compound & symmetry & functional & bulk modulus B [GPa] & observed \\
\hline
Nb$_{6}$WRh & I4/mmm, #139 & PET-OMAD-S (machine-learned potential) & 179 & - \\
Hf$_{2}$WAl$_{3}$ & R-3m, #166 & DFT-PBEsol & 151 & - \\
Pt$_{4}$Cu$_{5}$Al & P-1, #2 & MACE-MPA-0 (machine-learned potential) & 171 & - \\
CaY$_{2}$AlO & P4/mmm, #123 & DFT (LDA) & 86 & - \\
Cs2MgBr4 & I4/mmm & PET-MAD-S 1.6 (machine-learned potential) & 17 & - \\
Ti$_{5}$Ir$_{6}$Zn & Immm, #71 & PET-OMat-S (machine-learned potential) & 208 & - \\
Cs$_{2}$Cd$_{2}$SnTe$_{4}$ & C2/m, #12 & SevenNet-l3i5 (machine-learned potential) & 14 & - \\
NbPtAg$_{3}$Pd & Pm, #6 & PET-MAD-S 1.6 (machine-learned potential) & 131 & - \\
SrAgGa6 & P4/mmm & DFT-PBEsol & 63 & - \\
BaSrRhGe & R3m, #160 & DFT-PBEsol & 23 & - \\
MgY$_{2}$MnB & P4/mmm, #123 & DFT-PBEsol & 70 & - \\
Ca$_{2}$C$_{3}$ & Pnnm, #58 & DFT-PBEsol & 66 & Ca2C3 (monoclinic C2/m): bulk modulus 84 GPa (synchrotron powder XRD on decompression) \\
CaMg$_{2}$CdSe$_{4}$ & I4/mmm, #139 & DFT (LDA) & 67 & - \\
Sn$_{2}$BiSb$_{3}$Te$_{8}$ & R3m, #160 & rVV10 & 36 & - \\
CsRb$_{3}$Gd$_{4}$Se$_{8}$ & R-3m, #166 & PET-OMat-S (machine-learned potential) & 34 & - \\
Ta$_{3}$Ti$_{3}$WCo$_{5}$ & Imm2, #44 & EAM (force field) & 153 & - \\
wolframite-type ScTaO4 & P2/c & MACE-MPA-0+D3(BJ) (machine-learned potential) & 171 & - \\
Nb$_{8}$Ni$_{3}$Pt & I4mm, #107 & MACE-MPA-0 (machine-learned potential) & 194 & - \\
RhCu$_{2}$Al$_{3}$ & P-3m1, #164 & PET-OMat-S (machine-learned potential) & 141 & - \\
Mg$_{2}$Ir$_{3}$Zn$_{3}$ & Amm2, #38 & DFT-PBEsol & 158 & - \\
La$_{3}$Rh$_{2}$In$_{2}$Ga & Amm2, #38 & hybrid DFT (HSE06) & 61 & - \\
Fe$_{2}$Co$_{3}$Si$_{3}$ & Amm2, #38 & PET-OMat-S (machine-learned potential) & 206 & - \\
TaTi3Cu3 & P6mm & DFT-PBEsol & 155 & - \\
Y$_{4}$N$_{2}$S$_{2}$Se & C2/m, #12 & DFT-PBEsol & 81 & - \\